Calculated properties

We ran PBE0 on rock salt NdN (structure relaxed at the r²SCAN level) (remark: 4f levels left out) and found that its calculated electronic band gap is 1.19 eV.

We ran r²SCAN0 on beta-GeS2 in P21/c (on the r2SCAN+rVV10 structure) and found that its calculated electronic band gap is 4.42 eV. When GeS2 (amorphous, glass) is measured, the optical gap is 3.2 eV (approximate).

When TiCl4 in #14 is calculated with PBE0, the calculated electronic band gap is 5.76 eV.

When orthorhombic Bi2S3 is calculated with optB86b-vdW, the calculated electronic band gap is 1.24 eV. In experiments on it, the band gap is 1.3 eV (orthorhombic).

When CdI2-type CoI2 is calculated with MS2, the calculated electronic band gap is 1.03 eV.

We ran CAM-B3LYP on ferroelectric LiTaO3 in R3c (on the r2SCAN structure) and found that its calculated electronic band gap is 8.57 eV. In experiments on it, the band gap is 4.6 eV.

When T′-phase CuNd2O4 (structure from r2SCAN with a Hubbard U correction) is calculated with r²SCAN0 (remark: 4f levels left out), the calculated electronic band gap is 3.85 eV.

When Tl2TeBr6 in #128 (structure relaxed with r2SCAN+rVV10) is calculated with DD-RSH-CAM with spin-orbit coupling, the calculated electronic band gap is 3.04 eV. Measurements on it find an optical gap of 2.06 eV (optical).

We ran PBE0 on Ag3PO4 in #218 and found that its calculated electronic band gap is 2.51 eV.

When VNa3B6O13 in #19 (structure relaxed at the r²SCAN level) is calculated with HSE, the calculated electronic band gap is 5.16 eV.

When NbCuK2S4 in #70 is calculated with LDA, the calculated electronic band gap is 1.91 eV.

When In6S7 in #11 is calculated with r²SCANh, the calculated electronic band gap is 0.92 eV. In the lab, it shows a band gap of 0.64 eV (single crystal, electrical conductivity and Hall coefficient against temperature).

We ran HSE on Fe4O5 in #63 and found that its calculated electronic band gap is 0.00 eV.

We ran an optimally tuned hybrid on Dy2O3 in #206 (structure relaxed at the r²SCAN level) (remark: 4f levels left out) and found that its calculated electronic band gap is 6.35 eV. Experimentally, Dy2O3 (Ia-3) has a band gap of 4.9 eV.

When VAlTe2O8 in #14 (structure relaxed with r2SCAN+rVV10) is calculated with CAM-B3LYP, the calculated electronic band gap is 6.97 eV. As measured, it has a band gap of 2.9 eV (UV-vis diffuse reflectance).

When CuP2 in #14 (structure relaxed at the r²SCAN level) is calculated with PBE0, the calculated electronic band gap is 2.19 eV. Experiment gives it a band gap of 1.51 eV (optical absorption edge at room temperature).

We ran G0W0 from r²SCAN on SnAu2K2S4 in #2 (structure relaxed with r2SCAN+rVV10) and found that its calculated electronic band gap is 3.19 eV. Experimentally, it has a band gap of 2.78 eV.

We ran HSE on Na2O2 in #189 and found that its calculated electronic band gap is 3.99 eV.

We ran G0W0 from r²SCAN, plus r²SCAN's shift by spin-orbit coupling on B1 BaSe (structure relaxed with r2SCAN+rVV10) and found that its calculated electronic band gap is 3.46 eV. Measurements on it find a band gap of 3.42 eV (NaCl type, single crystal, 2 K, indirect, X conduction band to Γ valence band).

We ran HISS on BaKB5O9 in #14 (structure relaxed at the r²SCAN level) and found that its calculated electronic band gap is 7.64 eV.

When InGdBa2Te5 in #36 (structure relaxed with r2SCAN+rVV10) is calculated with HSE, the calculated electronic band gap is 1.39 eV.

We ran HSEsol on eitelite Na2MgC2O6 and found that its calculated electronic band gap is 6.59 eV.

We ran HISS on InAlP2 in I-42d (on the r2SCAN structure) and found that its calculated electronic band gap is 2.63 eV. In experiments on Al0.5In0.5P (alloy, F-43m), the smallest direct gap is 2.61 eV (film, 6e+17 carriers per cm³, p-type cladding layer in laser structure, photoreflectance).

We ran r²SCAN on BaAl4Se7 in Pc and found that its calculated electronic band gap is 2.93 eV.